Computed values

According to DFT (PBE), the (1 0 0) facet of copper gallium sulfide (CuGaS2) (space group Pmn21) (3.8 Å film) has an ionization energy of 5.2 eV.
According to DFT (PBEsol), GaAl5N6 (space group P31m) has an average high-frequency dielectric constant of 4.743 and an orientationally averaged refractive index in the long-wavelength limit of 2.178.
According to DFT-LDA, the (1 0 0) facet of Mg2Hg intermetallic (space group Pnma) (12.2 Å film) has a γ_surf of 1.0 J/m2.
According to DFT (r2SCAN), neutral interstitial antimony in ordered InP0.5Sb0.5 (space group R3m) (28-atom cell) has a maximum change in position of a host atom of 1.924 Å.
According to MACE-MPA-0 (machine-learned potential), SnSi7GeC7 (space group R3m) has a modulus of rigidity (Hill average) of 82.56 GPa, a Hill Young's modulus EH of 210.6 GPa, a Γ-point frequency of the computational cell's topmost phonon branch of 699.6 1/cm, a mixing enthalpy with respect to I-4m2 SnSi7Ge8 and I-4m2 SnSi7C8 of 250.4 meV atom⁻¹, a Poisson's ratio (Voigt–Reuss–Hill average) of 0.275 and an estimated Vickers hardness (empirical correlation) of 12.47 GPa.
At the MACE-MPA-0 (machine-learned potential) level, Mo substituting for Hf (next to 3 C and 3 N) in Hf2ZrCN2 (space group P3m1) (1 in 8) shows a substitution energy E_sub of 2.4 eV.
According to DFT (PBE), a fluorine-for-oxygen substitution (site 4 of 6) in ordered W0.75Mo0.25O3 (space group P4) (8.33% F) has a calculated widest band gap in the vicinity of the Fermi level of 0.357 eV and a calculated gap between the highest occupied and lowest unoccupied levels of 0.000 eV.
At the DFT (r2SCAN) level, the (11-20) surface of GeC5 (space group P3m1) (8.3 Å film) shows an ionization energy of 5.0 eV.
At the DFT (PBE) level, a 2D slab of iron selenide (FeSe) (space group P4/nmm) (1 layer) (remark: doubtful) shows a WF of 4.3 eV. Measurements on FeSe (P4/nmm) find a work function of 5.05 eV (on the (001) face, by laser photoemission, on a cleaved crystal).
At the DFT (PBEsol) level, the (10-11) surface of Fe2Ni3 (space group R-3m) (6.4 Å film) shows a WF of 4.7 eV.
According to DFT (PBEsol), the (100) surface of CoAgAl (space group I4mm) (7.3 Å film) has a N(E) within ~0.2 eV of EF of 1.045 states/eV per atom.
According to r2SCAN+rVV10, BiAsSb2Se3Te3 (space group Pm) (remark: doubtful: it includes the strain energy of another functional's geometry) has a ΔHf of -0.2 eV atom⁻¹.